DFT results

Formula, Space group, Theory, Result, measured
Cs2SnP2Se6, "P2_1/c, No. 14", optB88-vdW, lattice constant a 10.191 Å; b lattice parameter 13.084 Å; c lattice constant 10.974 Å; crystallographic angle β 93.94 deg, -
sillenite-type Bi12TiO20, -, LAK, lattice constant a 10.390 Å, "a = 10.177 Å (sillenite, single crystal)"
NaIn(TeO3)2, "Pbca, No. 61", MS2, lattice constant a 8.227 Å; b lattice parameter 13.594 Å; c lattice constant 10.686 Å, "a = 8.265, b = 13.568, c = 10.673 Å (298 K, diffraction, on the paper's own axes)"
delta-Y2S3, "P2_1/m, No. 11", B3LYP, lattice constant a 10.278 Å; b lattice parameter 4.084 Å; c lattice constant 17.885 Å; crystallographic angle β 98.60 deg, -
rock-salt AgF, "Fm-3m, No. 225", r²SCAN+rVV10, lattice constant a 4.885 Å, a = 4.92 Å (cF8)
zinc-blende ZnSe, "F-43m, No. 216", r²SCAN0, lattice constant a 5.664 Å, "a = 5.667 Å (zinc blende, 300 K)"
diamond-cubic Ge, "Fd-3m, No. 227", DFT (PBE), lattice constant a 5.764 Å, a = 5.657 Å (300 K)
CsDyCdSe3, Cmcm, rev-vdW-DF2, lattice constant a 4.246 Å; b lattice parameter 15.851 Å; c lattice constant 11.052 Å, "a = 4.242, b = 15.827, c = 11.083 Å (153 K, diffraction, on the paper's own axes)"
half-Heusler ErPdBi, -, BEEF-vdW, lattice constant a 6.737 Å, "a = 6.595 Å (300 K, powder X-ray diffraction)"
alpha-KHF2, "I4/mcm, No. 140", HSE06 hybrid DFT, lattice constant a 5.684 Å; c lattice constant 6.840 Å, "a = 5.67, c = 6.81 Å (tetragonal)"
PrLuSe3, "Cmcm, No. 63", r²SCAN+rVV10, lattice constant a 4.020 Å; b lattice parameter 13.026 Å; c lattice constant 9.926 Å, "a = 4.005, b = 12.996, c = 9.865 Å (193 K, diffraction, on the paper's own axes)"
K2CuNbS4, "Fddd, No. 70", AM05, lattice constant a 5.509 Å; b lattice parameter 13.274 Å; c lattice constant 23.410 Å, "a = 5.585, b = 13.132, c = 23.126 Å (diffraction, on the paper's own axes)"
Ba5In4Te4S7, Imm2, r²SCAN+D4, lattice constant a 4.397 Å; b lattice parameter 39.253 Å; c lattice constant 7.389 Å, "a = 4.376, b = 39.11, c = 7.345 Å (293 K, diffraction, on the paper's own axes)"
TaPt3, P21/m, r²SCANh, lattice constant a 4.884 Å; b lattice parameter 5.548 Å; c lattice constant 9.299 Å; crystallographic angle β 100.67 deg, -
CsLaP4O12, "P2_1, No. 4", r2SCAN meta-GGA, lattice constant a 7.262 Å; b lattice parameter 9.340 Å; c lattice constant 8.883 Å; crystallographic angle β 99.41 deg, -
LaRhO3, Pnma, PBE+D3, lattice constant a 5.809 Å; b lattice parameter 7.883 Å; c lattice constant 5.472 Å, "a = 5.7, b = 7.897, c = 5.524 Å (294 K, diffraction, on the paper's own axes)"